Computed values

Formula	Space group	Case	experiment	Theory	Remark	Result
Sr$_2$N$_2$Cl	C2/c, no. 15	under biaxial strain of -2% in the (001) plane	-	r²SCAN	-	density of states within about 0.2 eV of the Fermi level 0.429 states/eV per atom; energy relative to the unstrained cell 4.799 meV/atom; mean in-plane stress, positive in tension -2.052 GPa
TiV$_2$Ru	F$\bar{4}$3m, no. 216	under 9 GPa	-	HISS	-	density of states within about 0.2 eV of the Fermi level 0.915 states/eV per atom; mean Fermi velocity 4.536 10⁵ m/s
VZn$_2$Al	P4/mmm, no. 123	in the unit cell of NbZn$_2$Al	-	HISS+SOC	-	density of states within about 0.2 eV of the Fermi level 0.218 states/eV per atom; mean Fermi velocity 6.266 10⁵ m/s
VNi	Cmmm	on the lattice of VRh	-	WC	-	density of states within about 0.2 eV of the Fermi level 1.644 states/eV per atom; mean Fermi velocity 1.772 10⁵ m/s
MnFe$_2$Sn	Fm$\bar{3}$m, no. 225	-	-	HLE17	not the ground state	density of states within about 0.2 eV of the Fermi level 1.398 states/eV per atom; mean Fermi velocity 2.078 10⁵ m/s; spin polarisation near the Fermi level -75.44 %; largest spin moment on one atom 3.360 μB
NbMoSeTe$_3$	P3m1, no. 156	under biaxial strain of +1.5% in the (0001) plane	-	rVV10	doubtful: two programs disagree under rVV10	density of states within about 0.2 eV of the Fermi level 0.487 states/eV per atom
MgAg$_2$SbS$_4$	I$\bar{4}$2m, no. 121	in the unit cell of MgCu$_2$SbS$_4$	-	LDA	-	density of states within about 0.2 eV of the Fermi level 0.323 states/eV per atom
Ti2HfSn	Cmcm	on the lattice of Ti2TaSn	-	r²SCAN	-	density of states within about 0.2 eV of the Fermi level 0.582 states/eV per atom
ordered Ta$_{0.5}$Nb$_{0.5}$	Fd$\bar{3}$m, no. 227	-	-	LDA	-	density of states within about 0.2 eV of the Fermi level 1.352 states/eV per atom; mean Fermi velocity 5.615 10⁵ m/s; shear modulus (Hill average) 57.56 GPa; Young's modulus (Hill average) 158.1 GPa; elastic constant C11 304.8 GPa; elastic constant C12 159.5 GPa
TiTa$_2$Nb$_2$	C2/m, no. 12	-	-	r²SCAN	-	density of states within about 0.2 eV of the Fermi level 1.450 states/eV per atom
Mg$_2$HfTaN$_4$	P2/m, no. 10	-	-	vdW-DF-cx	-	density of states within about 0.2 eV of the Fermi level 0.199 states/eV per atom
V2O3	Immm	-	V2O3 (R-3c): plasma energy = 1.34 eV (single crystal, in the basal plane, 200 K, reflectance)	PBEsol	-	density of states within about 0.2 eV of the Fermi level 0.462 states/eV per atom; Drude plasma energy (mean over directions) 3.002 eV; resistivity times mean free path, ρλ (mean over directions) 15.11 10⁻¹⁶ Ω m²
Ti$_2$PdNiZn$_2$In$_2$	P$\bar{4}$m2, no. 115	in the unit cell of Zr$_2$PdNiZn$_2$In$_2$	-	PBEsol	-	density of states within about 0.2 eV of the Fermi level 0.570 states/eV per atom
Zr$_2$Si$_2$TeSe	P4mm, no. 99	under biaxial strain of +1% in the (110) plane	-	r²SCAN	-	density of states within about 0.2 eV of the Fermi level 0.145 states/eV per atom; energy relative to the unstrained cell 1.853 meV/atom; mean in-plane stress, positive in tension 1.363 GPa
Mg$_2$In	P$\bar{6}$2m, no. 189	in the unit cell of Mg$_2$Ge	-	r²SCAN	-	density of states within about 0.2 eV of the Fermi level 0.430 states/eV per atom
ZrGa2Ge	P4/mmm	-	-	r²SCAN	-	density of states within about 0.2 eV of the Fermi level 0.403 states/eV per atom; Drude plasma energy (mean over directions) 7.286 eV; Drude plasma energy (in the basal plane) 7.605 eV; Drude plasma energy (along c) 6.602 eV; resistivity times mean free path, ρλ (mean over directions) 9.210 10⁻¹⁶ Ω m²; resistivity times mean free path, ρλ (in the basal plane) 8.602 10⁻¹⁶ Ω m²